compound; space group; system; method; remark; static permittivity; experiment
NaMgBO₃; C2/c; -0.5% uniaxial strain parallel to [100]; PBE; -; 9; -
wurtzite lithium bromide; -; -; PBE; -; 5; LiBr (Fm-3m): static permittivity = 13.25 (tabulated)
KBiTe₂; R-3m; (0001) biaxial strain, ε = -0.8%; PBE; doubtful; 32; -
CaCl2-type CaBr2; Pnnm; -0.5% uniaxial strain along [010]; PBEsol; -; 8; -
SrTiO3; Amm2; +3% uniaxial strain along [001]; PBE; -; 65; unstrained SrTiO3 (Pm-3m): static permittivity = 320 (bulk, paraelectric)
SnSiO4; Cmmm; +1.6% biaxial strain in the (100) plane, other dimensions held; LDA; -; 15; -
α-sodium molybdate; -; (001) biaxial strain, ε = -1%; r2SCAN; -; 6; unstrained Na2MoO4 (α, Fd-3m): static permittivity = 4.1 (ceramic, at 13.394 GHz, sintered at 660 °C)
Ca₆TiO₈; Fm-3m; -; PBEsol; -; 16; -
dreyerite (bismuth vanadate); -; -1.2% uniaxial strain parallel to [110]; PBE; -; 48; unstrained BiVO4 (C2/c): static permittivity = 68 (polycrystal, microwave measurement at 5 GHz)
Al₃BAs₄; P-43m; -; LDA; doubtful; 12; -
ordered Hf₀.₂₅Zr₀.₂₅Ti₀.₅O₂; Cm; -; PBEsol; -; 20; -
Cs2O6IBr; Cm; -1% biaxial strain in the (001) plane; PBEsol; -; 7; -
rubidium chloride; Fm-3m; keeping the KCl lattice; PBEsol; -; 4; unstrained RbCl (Fm-3m): static permittivity = 4.91 (single crystal, 298 K)
Ba₂ZrSnO₆; P4/mmm; (110) plane strained biaxially by +3.6%, remaining dimensions unchanged; PBEsol; -; 67; -
ordered Mg₀.₅Zn₀.₅O; P-6m2; (10-10) biaxial strain, ε = -1%; PBEsol; -; 10; -
ordered AlP₀.₄As₀.₆; I-4m2; -2% uniaxial strain parallel to [100]; PBEsol; -; 11; -
InBN₂; R3m; -; PBEsol; doubtful; 32; -
rock-salt calcium oxide; -; (001) biaxial strain, ε = +1%; PBE; -; 17; unstrained CaO (NaCl type, Fm-3m): static permittivity = 12
cesium calcium hydride; Pm-3m; (111) biaxial strain, ε = +2%; LDA; -; 10; -
cadmium hafnate; R3c; keeping the ZnHfO₃ lattice; PBEsol; -; 19; -
Al2PAs; R3m; +1.5% biaxial strain in the (0001) plane; PBEsol; -; 11; -
hafnium oxide; P4₂/nmc; -; r2SCAN; -; 127; HfO2 (phase not stated): static permittivity = 25 (298 K)
lithium indium oxide; I4₁/amd; -; PBEsol; -; 23; -
ThOS; P4/nmm; -; PBEsol; doubtful; 25; -